At the WC level, aluminum phosphate (P6_222, #180) (remark: doubtful) shows a hole mass (harmonic mean over directions) of 3.380 m_e.
At the PET-OMat-S+D3(BJ) (machine-learned potential) level, InGa3Al3As7 (R3m, #160) shows a volume of 23.6 Å³ per atom.
According to evGW0@r2SCAN, orthorhombic molybdenum hexafluoride (-0.75% axial strain in the [001] direction) has a theoretical band gap of 8.19 eV.
According to GGA-PBEsol, Hf2CSe MAX phase (under biaxial strain of +2.4% in the (0001) plane) has a volume of 16.0 Å³ per atom.
At the PET-MAD-S 1.6 (machine-learned potential) level, Li8SnGeO8 (Amm2, #38) shows a volume of 10.0 Å³ per atom.
At the DFT-LDA level, Hf3ZrS5Se3 (P3m1, #156) (remark: doubtful: it includes the strain energy of another functional's geometry) shows a formation energy of -1.57 eV per atom.
According to GGA-PBEsol, Bi3As5Te6 (Pm, #6) (under biaxial strain of +1% in the (001) plane) has an energy relative to the unstrained cell of 1.402 meV/atom and a mean in-plane stress, positive in tension of 0.800 GPa.
According to rVV10, C24H15F6O8PSe8 (P-1) has a density of 2.719 g/cm³, a mean distance to the nearest neighbour of 1.348 Å, a lattice constant a of 7.300 Å, a lattice constant b of 10.07 Å, a lattice constant c of 10.99 Å and a mean distance from the Se site to its 2 nearest neighbours of 1.906 Å.
At the HSEsol+SOC level, SnTiMoS6 (P3m1, #156) (at the lattice parameters of SnZrMoS6) shows a theoretical band gap of 0.00 eV.
At the SOGGA11 level, Ca2RuPdZn (Imm2) shows a volume of 22.3 Å³ per atom.
At the r²SCAN level, α′-Ag3In (+2.4% axial strain in the [111] direction) shows a density of states within about 0.2 eV of the Fermi level of 0.288 states/eV per atom, a mean Fermi velocity of 12.87 10⁵ m/s, an energy relative to the unstrained cell of 3.540 meV/atom and a uniaxial stress, positive in tension of 2.386 GPa.
At the HSE level, Ga2AlAs2Sb (P3m1, #156) shows a volume of 24.9 Å³ per atom.
According to PET-OMat-S (machine-learned potential), Ga3InAlN5 (R3m, #160) (remark: without LO-TO splitting) has a highest zone-center phonon frequency of 654 cm⁻¹.
At the PBEsol+DMFT level, Co5NiSn6 (Cmmm, #65) (at the lattice parameters of Co5NiAl6) shows a largest lasting moment of a d shell in the paramagnet of 0.133 μB, a largest instantaneous moment of a d shell of 1.209 μB and a mass enhancement of the quasiparticles of 1.243.
At the SevenNet-0 (machine-learned potential) level, Ag2Au3In (C2) shows a volume of 18.7 Å³ per atom.
At the SevenNet-l3i5 (machine-learned potential) level, SrReF6 (R-3) shows a shear modulus (Hill average) of 8.43 GPa, a Young's modulus (Hill average) of 21.12 GPa, an elastic constant C11 of 25.67 GPa, an elastic constant C12 of 1.87 GPa, an elastic constant C13 of 12.02 GPa and an elastic constant C33 of 29.64 GPa.
At the rVV10 level, C22H19NOSe (P1, #1) (at 3 GPa) shows a lowest optical phonon at the zone centre (negative if imaginary) of 41.27 cm⁻¹.
At the HSE06+D3(BJ) level, Ti2VS4Te2 (P3m1, #156) (at the lattice parameters of W2VS4Te2) shows a theoretical band gap of 0.00 eV.
At the r2SCAN+D3(BJ)-ATM level, C8H8OS2 (P-1, #2) shows a hole mass (harmonic mean over directions) of 4.535 m_e.
At the r²SCAN level, AlGaS3 (Pmm2, #25) shows a hole mass (harmonic mean over directions) of 1.063 m_e.
According to GGA-PBEsol, ScGaO3 (R-3c, #167) has a hole mass (harmonic mean over directions) of 1.117 m_e.
According to r²SCAN, B-Ta2O5 (C2/c) (-3% uniaxial strain along [100]) (remark: doubtful) has a hole mass (harmonic mean over directions) of 3.662 m_e.
At the HISS level, Mn4Pd8MgZnBi2 (C2/m, #12) shows a density of states within about 0.4 eV of the Fermi level of 0.245 states/eV per atom, a spin polarisation near the Fermi level of -4.76 % and a largest spin moment on one atom of 4.584 μB.
According to r²SCAN, TlGeTe3 (P2_1/m, #11) (remark: doubtful: it includes the strain energy of another functional's geometry) has a formation energy of 0.02 eV per atom.
According to LAK, WN (P63mc) (started as wurtzite) has a density of states within about 0.2 eV of the Fermi level of 0.653 states/eV per atom and a mean Fermi velocity of 4.113 10⁵ m/s.
According to GGA-PBEsol, Ag4Zn2TiGeS8 (C2, #5) has a formation energy of -0.54 eV per atom.
According to GGA-PBEsol, Fe4PtPdNi2 (Cmmm, #65) (at 10 GPa) has a net magnetic moment of 1.58 μB per atom.
At the PET-OMat-S (machine-learned potential) level, EuHg (Pm-3m) (started as CsCl type) shows a formation energy of -0.58 eV per atom.
According to GGA-PBEsol, Ca2Ag3Ga (R-3m, #166) has an elastic constant C33 of 104.0 GPa, an elastic constant C44 of 21.22 GPa, a Poisson's ratio (Hill average) of 0.314, a longitudinal speed of sound in a polycrystal of 4.007 km/s, a transverse speed of sound in a polycrystal of 2.087 km/s and an elastic Debye temperature of 253.0 K.
According to OFR2, FeNi7B4 (Cmm2, #35) (+1.5% shear, axes [001] and [010]) has a net magnetic moment of 0.18 μB per atom.
According to HSE, BaSr2S3 (C2/m) (remark: doubtful) has a mean electron effective mass of 0.42 electron masses.
At the r2SCAN+D3(BJ)-ATM level, vacancy-ordered double perovskite rubidium hexachloroplatinate shows a lowest optical phonon at the zone centre (negative if imaginary) of 55.23 cm⁻¹, a mean electronic relative permittivity of 3.204, a long-wavelength refractive index (mean over directions) of 1.790 and a birefringence (extraordinary less ordinary index) of 0.000. In the lab, it shows a refractive index of 1.817 (powder, at 589 nm, grain immersion in white light).